Crystal; Space group; Case; Functional; Calculated E_gap [eV]; expt.
AlGaO3; Cm; -2.4% biaxial strain parallel to (100), zero out-of-plane strain; PBE0@PBE; 6.25; AlGaO3 (alloy, R-3c): band gap = 6.45 eV (film, XPS energy-loss onset)
C2Cs2Pd; P-3m1; -; r²SCAN+D3(BJ)-ATM; 1.89; -